Calculated properties

GeSSe, substitutional As impurity at the Se site in a sheet, 8.33% As | HSE06 (remark: doubtful) | theoretical maximum gap around the Fermi energy: 0.646 eV
TlSbP<sub>2</sub>S<sub>6</sub> [P2<sub>1</sub>, monoclinic] | HSE06 | theoretical maximum gap around the Fermi energy: 2.873 eV | theoretical energy separation between the highest filled and lowest empty states: 2.873 eV; vs observed: band gap = 2.34 eV (powder, diffuse reflectance)
Y2Sc3AlN6 [Pm] | r2SCAN+rVV10 | theoretical maximum gap around the Fermi energy: 0.485 eV | theoretical energy separation between the highest filled and lowest empty states: 0.485 eV
chalcopyrite copper aluminum disulfide [I-42d, tetragonal], substitutional B impurity at the Al site, 12.5% B | SCAN | theoretical maximum gap around the Fermi energy: 2.303 eV | theoretical energy separation between the highest filled and lowest empty states: 2.303 eV; vs observed: undoped CuAlS2 (chalcopyrite, I-42d): band gap = 3.49 eV (300 K, direct, electroreflectance)
Rb<sub>2</sub>NiBr<sub>4</sub>Cl<sub>2</sub> [I4/mmm, tetragonal], substitutional Co impurity at the Ni site, 1 in 4 | HSE06 (remark: doubtful: the run may have ended in a false, metastable or unconverged electronic or spin state) | theoretical maximum gap around the Fermi energy: 0.333 eV | theoretical energy separation between the highest filled and lowest empty states: 0.000 eV | M<sub>tot</sub> per cell: 0.500 Bohr magnetons | maximum spin magnetic moment on a single atom: 0.136 Bohr magnetons
potassium manganese chloride [P-1, triclinic] | PBEsol | theoretical maximum gap around the Fermi energy: 2.626 eV | theoretical energy separation between the highest filled and lowest empty states: 2.626 eV
ordered Ga<sub>0.375</sub>Al<sub>0.625</sub>P<sub>0.25</sub>As<sub>0.75</sub> [R3m, rhombohedral], neutral Ga vacancy (site 1 of 3), 48-atom cell | r2SCAN+D3(BJ)-ATM | theoretical maximum gap around the Fermi energy: 0.816 eV | theoretical energy separation between the highest filled and lowest empty states: 0.000 eV
ordered InTe<sub>0.375</sub>Se<sub>0.375</sub>S<sub>0.25</sub> [Pm, monoclinic], substitutional Ga impurity at the In site (site 7 of 8), 1 in 16 | SCAN0 | theoretical maximum gap around the Fermi energy: 1.767 eV | theoretical energy separation between the highest filled and lowest empty states: 1.767 eV
ordered Ge<sub>0.3125</sub>Si<sub>0.6875</sub> [Cm, monoclinic], substitutional Pb impurity at the Si site (site 11 of 11), 1 in 22 | SCAN0 | theoretical maximum gap around the Fermi energy: 1.742 eV | theoretical energy separation between the highest filled and lowest empty states: 1.742 eV
Na3POS3 [Cmc21], Se substituting for S (5-fold site), 16.7% Se | AM05 | theoretical maximum gap around the Fermi energy: 2.647 eV | theoretical energy separation between the highest filled and lowest empty states: 2.647 eV
Mg<sub>3</sub>Cd<sub>3</sub>S<sub>5</sub>Se [Pm, monoclinic] | HSE06 | theoretical maximum gap around the Fermi energy: 2.534 eV | theoretical energy separation between the highest filled and lowest empty states: 2.534 eV
ordered Cs<sub>0.5</sub>Rb<sub>1.5</sub>CuAs [Pm, monoclinic], neutral As-on-Cu antisite, 32-atom cell | TPSSh | theoretical maximum gap around the Fermi energy: 1.318 eV | theoretical energy separation between the highest filled and lowest empty states: 1.318 eV
α-Cu3V2O8 [P-1], Cr substituting for Cu (4-fold site), 1 in 6 | HISS (remark: doubtful) | theoretical maximum gap around the Fermi energy: 3.115 eV; vs observed: undoped Cu3V2O8 (P-1): band gap = 2.18 eV (powder, diffuse reflectance)
indium gallium phosphide In<sub>2</sub>GaP<sub>3</sub> [Cm, monoclinic], neutral Ga vacancy (site 1 of 2), 36-atom cell | HSE06 | theoretical maximum gap around the Fermi energy: 1.483 eV | theoretical energy separation between the highest filled and lowest empty states: 0.000 eV
strontium lanthanum ruthenium oxide SrLa<sub>2</sub>RuO<sub>6</sub> [R-3, rhombohedral], neutral Sr-on-La antisite, 30-atom cell | HISS | theoretical maximum gap around the Fermi energy: 2.381 eV | theoretical energy separation between the highest filled and lowest empty states: 2.381 eV | M<sub>tot</sub> per cell: 7 Bohr magnetons | maximum spin magnetic moment on a single atom: 1.954 Bohr magnetons
2H-molybdenum diselenide | HSE06+D3(BJ) | theoretical maximum gap around the Fermi energy: 1.371 eV | theoretical energy separation between the highest filled and lowest empty states: 1.371 eV; vs observed: band gap = 1.1 eV (n-type)
SrBiBS<sub>4</sub> [P-1, triclinic] | PBEsol | theoretical maximum gap around the Fermi energy: 1.404 eV | theoretical energy separation between the highest filled and lowest empty states: 1.404 eV
BaAg<sub>2</sub>SiSTe<sub>3</sub> [P1, triclinic], substitutional Sb impurity at the S site, 1 in 4 | r2SCAN | theoretical maximum gap around the Fermi energy: 0.393 eV | theoretical energy separation between the highest filled and lowest empty states: 0.000 eV
Rb2TeO2F4 [I4/m], neutral F vacancy, 36-atom cell | MS0 | theoretical maximum gap around the Fermi energy: 1.714 eV | theoretical energy separation between the highest filled and lowest empty states: 1.714 eV
barium lead tin oxide BaPbSn<sub>2</sub>O<sub>6</sub> [Pmm2, orthorhombic], substitutional K impurity at the Ba site, 1 in 4 | r2SCAN+rVV10 | theoretical maximum gap around the Fermi energy: 1.946 eV | theoretical energy separation between the highest filled and lowest empty states: 0.000 eV
ordered Mg<sub>0.5</sub>Cd<sub>1.5</sub>SnO<sub>4</sub> [Imm2, orthorhombic], substitutional Sb impurity at the Sn site, 1 in 4 | r2SCAN+D3(BJ)-ATM | theoretical maximum gap around the Fermi energy: 1.086 eV | theoretical energy separation between the highest filled and lowest empty states: 0.000 eV
BaSr<sub>2</sub>GaO<sub>4</sub>F [I4/mcm, tetragonal], substitutional P impurity at the O site, 1 in 16 | ωB97X (remark: doubtful) | theoretical maximum gap around the Fermi energy: 7.149 eV
ordered Mg<sub>0.5</sub>Zn<sub>0.5</sub>Se [Cm, monoclinic], substitutional Al impurity at the Zn site (site 1 of 4), 1 in 8 | HSE06 | theoretical maximum gap around the Fermi energy: 2.511 eV | theoretical energy separation between the highest filled and lowest empty states: 0.000 eV
indium lead manganese chloride In<sub>2</sub>PbMnCl<sub>6</sub> [R-3, rhombohedral] | revPBE0 | theoretical maximum gap around the Fermi energy: 4.258 eV | theoretical energy separation between the highest filled and lowest empty states: 4.258 eV | maximum spin magnetic moment on a single atom: 4.570 Bohr magnetons